PBE0@PBE gives SnSi3O8 (space group C2, monoclinic) a computed widest gap in the density of states around E_F of 6.072 eV and a computed highest occupied to lowest unoccupied eigenvalue gap of 6.072 eV.
HSE06@PBE gives a two-dimensional structure of HfSSe a computed widest gap in the density of states around E_F of 1.560 eV and a computed highest occupied to lowest unoccupied eigenvalue gap of 1.560 eV.
HSE06 gives a N-on-C substitution (NC) (site 2 of 2) in 4H-carborundum (space group P6_3mc, hexagonal) (substitution level 1/16) a computed widest gap in the density of states around E_F of 2.217 eV and a computed highest occupied to lowest unoccupied eigenvalue gap of 0.000 eV. In experiments on undoped SiC (4H, P63mc), the band gap is 3.1 eV (298 K).
HSE06+D3(BJ) gives a neutral Sb-on-Bi antisite defect (SbBi) in BiSbS3 (space group C2, monoclinic) (supercell of 30 atoms) a computed widest gap in the density of states around E_F of 1.535 eV and a computed highest occupied to lowest unoccupied eigenvalue gap of 1.535 eV.
HSE06@PBE predicts that a neutral O vacancy (5-fold site) in Li2CdSiO4 (space group C2/m) (under -2.4% of biaxial strain in the (001) plane (on the ordered crystal's own axes), 24-atom cell) has a computed widest gap in the density of states around E_F of 2.047 eV and a computed highest occupied to lowest unoccupied eigenvalue gap of 2.047 eV.
PBEsol predicts that indium gallium aluminum nitride (In6GaAlN8) (space group P3m1, trigonal) has a computed widest gap in the density of states around E_F of 0.318 eV and a computed highest occupied to lowest unoccupied eigenvalue gap of 0.318 eV.
HSE06 predicts that indium mononitride has a computed widest gap in the density of states around E_F of 0.563 eV and a computed highest occupied to lowest unoccupied eigenvalue gap of 0.563 eV. Experiment gives it a band gap of 0.7 eV (photoluminescence).
PBE predicts that neutral H in an interstitial position (H(i)) in GeSi11 (space group C2, monoclinic) (supercell of 36 atoms) has a computed widest gap in the density of states around E_F of 0.443 eV and a computed highest occupied to lowest unoccupied eigenvalue gap of 0.000 eV.
PBE predicts that hafnium tin oxide (HfSnO4) (space group Cmmm, orthorhombic) has a computed widest gap in the density of states around E_F of 2.162 eV and a computed highest occupied to lowest unoccupied eigenvalue gap of 2.162 eV.
PBEsol gives CuCrSnS4 (space group Imma) a computed widest gap in the density of states around E_F of 0.420 eV and a computed highest occupied to lowest unoccupied eigenvalue gap of 0.420 eV. As measured, CuCrSnS4 (cubic, Fd-3m) has a band gap of 0.9 eV.
rVV10 gives Al2B12CN13 (space group P1) (middle pair) a computed widest gap in the density of states around E_F of 3.242 eV and a computed highest occupied to lowest unoccupied eigenvalue gap of 0.255 eV.
PBE0 gives a N-on-O substitution (NO) (next to 3 In and 1 Zn) in cadmium zinc indium oxide (CdZnIn4O8) (space group I-4m2, tetragonal) (substitution level 1/16) (remark: doubtful: the run may have ended in a false, metastable or unconverged electronic or spin state) a computed widest gap in the density of states around E_F of 0.422 eV, a computed highest occupied to lowest unoccupied eigenvalue gap of 0.000 eV, a net spin magnetisation per cell of 1 Bohr magnetons and a maximum local spin moment of 0.554 Bohr magnetons.
PBEsol predicts that a neutral Te-on-Mg antisite defect (TeMg) in PbMgSeTe (space group R3m, rhombohedral) (supercell of 28 atoms) has a computed widest gap in the density of states around E_F of 0.349 eV and a computed highest occupied to lowest unoccupied eigenvalue gap of 0.349 eV.
LDA gives a neutral Te vacancy (VTe) (site 1 of 3) in Sb4SeTe5 (space group P-1, triclinic) (supercell of 30 atoms) a computed widest gap in the density of states around E_F of 0.264 eV and a computed highest occupied to lowest unoccupied eigenvalue gap of 0.264 eV.
HSE06 predicts that ZrTiS3Se (space group P3m1, trigonal) has a computed widest gap in the density of states around E_F of 0.667 eV and a computed highest occupied to lowest unoccupied eigenvalue gap of 0.667 eV.
PBEsol gives Pb substituting for Cu in NaCuSe (space group P4/nmm) (1 in 8) a computed widest gap in the density of states around E_F of 0.307 eV and a computed highest occupied to lowest unoccupied eigenvalue gap of 0.000 eV.
PBE0@PBE gives Ge3Si3N8 (space group Pm, monoclinic) a computed widest gap in the density of states around E_F of 5.601 eV and a computed highest occupied to lowest unoccupied eigenvalue gap of 5.601 eV.
PBEsol predicts that Ga4Al2P5Sb (space group P1, triclinic) has a computed widest gap in the density of states around E_F of 0.570 eV and a computed highest occupied to lowest unoccupied eigenvalue gap of 0.570 eV.
HSE06 gives a neutral N vacancy (site 7 of 8) in GeSi2N4 (space group Pm) (28-atom cell) a computed widest gap in the density of states around E_F of 1.779 eV and a computed highest occupied to lowest unoccupied eigenvalue gap of 0.000 eV.
PBEsol predicts that rutile HfO2 (space group P42/mnm) has a computed widest gap in the density of states around E_F of 3.829 eV and a computed highest occupied to lowest unoccupied eigenvalue gap of 3.829 eV. In the lab, HfO2 (phase not stated) shows a band gap of 5.5 eV (approximate).
PBE+D3(BJ) predicts that a Se-on-P substitution (SeP) in Ga3PAs2 (space group P3m1, trigonal) (substitution level 1/4) has a computed widest gap in the density of states around E_F of 0.241 eV and a computed highest occupied to lowest unoccupied eigenvalue gap of 0.000 eV.
LAK predicts that N substituting for O in LiBiO3 (space group R-3c) (16.7% N) has a computed widest gap in the density of states around E_F of 2.137 eV and a computed highest occupied to lowest unoccupied eigenvalue gap of 0.577 eV. When undoped LiBiO3 (Pccn) is measured, the optical gap is 1.7 eV (diffuse reflectance).
r2SCAN gives gallium scandium oxide (GaScO3) (space group Cm, monoclinic) a computed widest gap in the density of states around E_F of 3.655 eV and a computed highest occupied to lowest unoccupied eigenvalue gap of 3.655 eV.
r²SCANh predicts that a neutral Te vacancy (VTe) (next to 3 W) in MoWS2Te2 (space group P3m1, trigonal) (supercell of 24 atoms) has a computed widest gap in the density of states around E_F of 0.776 eV and a computed highest occupied to lowest unoccupied eigenvalue gap of 0.776 eV.
r2SCAN gives magnesium lead oxide (MgPbO2) (space group P4/nmm, tetragonal) a computed widest gap in the density of states around E_F of 2.271 eV and a computed highest occupied to lowest unoccupied eigenvalue gap of 2.271 eV.
PBEsol gives a neutral Zr vacancy (VZr) in cubic barium zirconium oxide (supercell of 40 atoms) (remark: doubtful: the moment doesn't fit the electron count, so bands are partly filled on this k-mesh) a computed widest gap in the density of states around E_F of 2.888 eV and a computed highest occupied to lowest unoccupied eigenvalue gap of 0.000 eV. In the lab, undoped BaZrO3 (Pm-3m) shows a band gap of 4.97 eV (powder, 295 K, diffuse reflectance).
r2SCAN gives Ge4SSe2Te (space group Pm, monoclinic) a computed widest gap in the density of states around E_F of 0.916 eV and a computed highest occupied to lowest unoccupied eigenvalue gap of 0.916 eV.
LDA predicts that SnSi5C6 (space group P3m1) has a computed widest gap in the density of states around E_F of 0.671 eV and a computed highest occupied to lowest unoccupied eigenvalue gap of 0.671 eV.
r2SCAN gives Ta substituting for W in WO3 (space group Pm-3m) (25% Ta) a computed widest gap in the density of states around E_F of 1.495 eV and a computed highest occupied to lowest unoccupied eigenvalue gap of 0.000 eV. As measured, undoped WO3 (P21/c) has a band gap of 2.7 eV (indirect).
HSE06@PBE gives a neutral O interstitial in GeSiO4 (space group P21/c) (36-atom cell) a computed widest gap in the density of states around E_F of 5.000 eV and a computed highest occupied to lowest unoccupied eigenvalue gap of 5.000 eV.
rev-vdW-DF2 gives a Sn-on-Sb substitution (SnSb) in paraelectric antimony sulphoiodide (space group Pnma, orthorhombic) (substitution level 1/8) a computed widest gap in the density of states around E_F of 1.217 eV and a computed highest occupied to lowest unoccupied eigenvalue gap of 0.000 eV. As measured, undoped SbSI (paraelectric, Pnma) has an optical gap of 1.95 eV (300 K, optical absorption edge).
HSE06@PBE gives MgZnAl4O8 (space group F-43m) a computed widest gap in the density of states around E_F of 6.383 eV and a computed highest occupied to lowest unoccupied eigenvalue gap of 6.383 eV.